First-principles data

With DFT (r2SCAN), we obtain for Cu4Zr2Se3S3 (Cm) (-3% biaxial strain in the (001) plane) (remark: without LO-TO splitting) a highest phonon wavenumber at q = 0 (without LO–TO splitting) of 361 cm⁻¹. With PET-MAD-S 1.6 (machine-learned potential), we obtain for NaAgSe (#194) (remark: without LO-TO splitting) a highest phonon wavenumber at q = 0 (without LO–TO splitting) of 181 cm⁻¹. With rVV10, we obtain for N3SO2F (#9) (remark: without LO-TO splitting) a highest phonon wavenumber at q = 0 (without LO–TO splitting) of 2163 cm⁻¹. With PET-OMAD-S (machine-learned potential), we obtain for Sr4BiAs (#63) (remark: without LO-TO splitting) a highest phonon wavenumber at q = 0 (without LO–TO splitting) of 154 cm⁻¹. Calculations on TiTa3Si2 (#42) (+1.5% biaxial (001) strain at constant perpendicular cell length) with DFT (r2SCAN) (remark: without LO-TO splitting) yield a highest phonon wavenumber at q = 0 (without LO–TO splitting) of 411 cm⁻¹. Calculations on WSTe (R3m) (+2% biaxial strain in the (0001) plane) with SevenNet-0+D3(BJ) (machine-learned potential) (remark: without LO-TO splitting) yield a highest phonon wavenumber at q = 0 (without LO–TO splitting) of 335 cm⁻¹. Calculations on CdHgZnSe3 (#156) with DFT (PBEsol) (remark: without LO-TO splitting) yield a highest phonon wavenumber at q = 0 (without LO–TO splitting) of 215 cm⁻¹. With DFT (r2SCAN), we obtain for chalcopyrite CdSiP2 (-1% (001) biaxial strain) (remark: without LO-TO splitting) a highest phonon wavenumber at q = 0 (without LO–TO splitting) of 483 cm⁻¹. With MACE-MPA-0 (machine-learned potential), we obtain for chalcostibite CuSbS2 (#62) (uniaxial strain ε = -0.8% along [010]) (remark: without LO-TO splitting) a highest phonon wavenumber at q = 0 (without LO–TO splitting) of 301 cm⁻¹. In the lab, CuSbS2 (orthorhombic chalcostibite, Pnma) shows a highest zone-centre phonon of 332 cm⁻¹ (film, Raman spectroscopy). With PET-MAD-S 1.6 (machine-learned potential), we obtain for Sr3SSe2 (#164) (ε = +1% along [1-100], all other strain components zero) (remark: without LO-TO splitting) a highest phonon wavenumber at q = 0 (without LO–TO splitting) of 241 cm⁻¹. With DFT (r2SCAN), we obtain for MgAg2SiTe4 (#121) (remark: without LO-TO splitting) a highest phonon wavenumber at q = 0 (without LO–TO splitting) of 350 cm⁻¹. Calculations on Al8P3As4Sb (#6) with DFT (PBEsol) (remark: without LO-TO splitting) yield a highest phonon wavenumber at q = 0 (without LO–TO splitting) of 438 cm⁻¹. With PET-OMat-S (machine-learned potential), we obtain for Ca3Cd2P4 (#12) (remark: without LO-TO splitting) a highest phonon wavenumber at q = 0 (without LO–TO splitting) of 449 cm⁻¹. With MACE-MPA-0 (machine-learned potential), we obtain for NbIrGe (#187) (remark: without LO-TO splitting) a highest phonon wavenumber at q = 0 (without LO–TO splitting) of 226 cm⁻¹. With MACE-MPA-0 (machine-learned potential), we obtain for InAl4P5 (#44) (remark: without LO-TO splitting) a highest phonon wavenumber at q = 0 (without LO–TO splitting) of 441 cm⁻¹. With DFT (PBEsol), we obtain for L12 Pt3Ag (Pm-3m) (-1% uniaxial strain along [110]) (remark: without LO-TO splitting) a highest phonon wavenumber at q = 0 (without LO–TO splitting) of 210 cm⁻¹. Calculations on Cd4ZnTe5 (#119) with DFT (r2SCAN) (remark: without LO-TO splitting) yield a highest phonon wavenumber at q = 0 (without LO–TO splitting) of 175 cm⁻¹. With hybrid DFT (HSE06), we obtain for BaSrZnSb2 (#36) (remark: without LO-TO splitting) a highest phonon wavenumber at q = 0 (without LO–TO splitting) of 158 cm⁻¹. With DFT (PBEsol), we obtain for PbSi7 (#8) (remark: without LO-TO splitting) a highest phonon wavenumber at q = 0 (without LO–TO splitting) of 500 cm⁻¹. Calculations on pyrite-type ZnO2 (-3% (001) biaxial strain) with DFT (r2SCAN) (remark: without LO-TO splitting) yield a highest phonon wavenumber at q = 0 (without LO–TO splitting) of 901 cm⁻¹. Calculations on GdYIr3Ga (R3m) (at 8 GPa) with DFT (PBEsol) (remark: without LO-TO splitting) yield a highest phonon wavenumber at q = 0 (without LO–TO splitting) of 305 cm⁻¹. Calculations on Yb2ScInO (#123) with DFT (r2SCAN) (remark: without LO-TO splitting) yield a highest phonon wavenumber at q = 0 (without LO–TO splitting) of 355 cm⁻¹. Calculations on Cs2NaCdF6 (#225) (+3.6% (001) biaxial strain) with DFT (PBEsol) (remark: without LO-TO splitting) yield a highest phonon wavenumber at q = 0 (without LO–TO splitting) of 420 cm⁻¹. Calculations on InAsS3 (#12) with rVV10 (remark: without LO-TO splitting) yield a highest phonon wavenumber at q = 0 (without LO–TO splitting) of 327 cm⁻¹.